When a two-dimensional crystal of trigonal Zn2NCl [No. 156] (1 ML) is calculated with PBE+D3(BJ), the E_form is -0.24 eV/atom.
When trigonal WMoScCsO8 [No. 156] is calculated with PBE, the E_form is -2.51 eV/atom.
We ran PBE on NaKHCl [I-4m2] and found that its E_form is -1.10 eV/atom.
We ran SevenNet-l3i5 (machine-learned potential) on monoclinic TaKO3 [No. 12] and found that its E_form is -2.65 eV/atom. In the lab, TaKO3 (perovskite, Pm-3m) shows a formation enthalpy of -1408 kJ/mol, or -2.919 eV/atom (powder, calorimetry).
When tetragonal NbZrPb2O6 [No. 83] is calculated with revTPSS (remark: doubtful: it includes the strain energy of another functional's geometry), the E_form is -2.19 eV/atom.
We ran LDA on In3Ga2P4As [Imm2] (remark: doubtful: it includes the strain energy of another functional's geometry) and found that its E_form is -0.25 eV/atom.
When SnGeSi2O8 [P1] is calculated with PBEsol, the E_form is -2.20 eV/atom.
We ran r²SCAN on triclinic Sn2Hf2TeS3Se4 [No. 1] and found that its E_form is -0.77 eV/atom.
When Cs2PbSnBrCl5 [I4mm] is calculated with PBEsol, the E_form is -1.51 eV/atom.
When rhombohedral InAl3Sb3N [No. 160] is calculated with MACE-MPA-0 (machine-learned potential), the E_form is -0.17 eV/atom.
We ran PET-OMAD-S (machine-learned potential) on CsTlSnCl6 [F-43m] and found that its E_form is -1.31 eV/atom.
When Nb2MoCN2 [P-6m2] is calculated with MACE-MPA-0 (machine-learned potential), the E_form is -0.55 eV/atom.
When tetragonal YOCl [P4/nmm] is calculated with revPBE (remark: doubtful: it includes the strain energy of another functional's geometry), the E_form is -2.94 eV/atom. In experiments on it, the formation enthalpy is -3.472 eV/atom (powder, 298 K, solution calorimetry in 4 N HCl).
When chalcopyrite InCuSe2 is calculated with PBEsol, the E_form is -0.41 eV/atom. As measured, it has a formation enthalpy of -200 kJ/mol.
When monoclinic AlGa2As3 [No. 6] is calculated with PET-OMat-S (machine-learned potential), the E_form is -0.38 eV/atom.
When monoclinic ordered Ge0.5Sn2.5N4 [No. 6] is calculated with MACE-MPA-0 (machine-learned potential), the E_form is 0.20 eV/atom.
We ran PBEsol on cubic PbZrSrBaO6 [No. 216] and found that its E_form is -2.57 eV/atom.
We ran PBE+D3(BJ) on hexagonal ZrS2 [No. 194] and found that its E_form is -1.50 eV/atom. Experiment gives ZrS2 (P-3m1) a formation enthalpy of -1.956 eV/atom (298 K).
We ran revPBE on orthorhombic PbSnCs2I6 [No. 31] (remark: doubtful: it includes the strain energy of another functional's geometry) and found that its E_form is -1.06 eV/atom.
When Li2HfF6 [P-31m] is calculated with PET-MAD-S 1.6 (machine-learned potential), the E_form is -3.73 eV/atom.
We ran PBE on KRbSn2O3 [R-3m] (remark: doubtful: it includes the strain energy of another functional's geometry) and found that its E_form is -1.40 eV/atom.
When CsRbSnCl6 [F-43m] is calculated with MS2 (remark: doubtful: it includes the strain energy of another functional's geometry), the E_form is -1.67 eV/atom.
We ran LDA on awaruite (FeNi3) (remark: doubtful: it includes the strain energy of another functional's geometry) and found that its E_form is -0.02 eV/atom.
We ran MACE-MPA-0 (machine-learned potential) on PtRuPd2Ni2Si3 [Amm2] and found that its E_form is -0.59 eV/atom.
When Pb4SnSe4Te [R3m] is calculated with PBE (remark: doubtful: it includes the strain energy of another functional's geometry), the E_form is -0.54 eV/atom.
We ran PBE on Na3LiNb4O12 [R3] and found that its E_form is -2.56 eV/atom.
When AgF2 [P21/c] is calculated with PBE+D3(BJ), the E_form is -1.09 eV/atom. In experiments on AgF2 (Pbca), the formation enthalpy is -354 kJ/mol, or -1.22 eV/atom (298.15 K).
We ran r²SCAN on hexagonal PbFCl [No. 194] and found that its E_form is -1.96 eV/atom. In experiments on PbFCl (tetragonal, P4/nmm), the formation enthalpy is -534 kJ/mol.
We ran MACE-MPA-0 (machine-learned potential) on orthorhombic In2Y3N5 [No. 71] and found that its E_form is -0.94 eV/atom.
When a two-dimensional crystal of trigonal BiNbCl [No. 156] (1 ML) is calculated with PET-OMAD-S (machine-learned potential) (remark: doubtful: it includes the strain energy of another functional's geometry), the E_form is -0.52 eV/atom.
We ran SevenNet-l3i5 (machine-learned potential) on orthorhombic NiRuGeSi [No. 31] and found that its E_form is -0.47 eV/atom.
When orthorhombic PbSnSi4Ge6 [No. 21] is calculated with PBE (remark: doubtful: it includes the strain energy of another functional's geometry), the E_form is 0.13 eV/atom.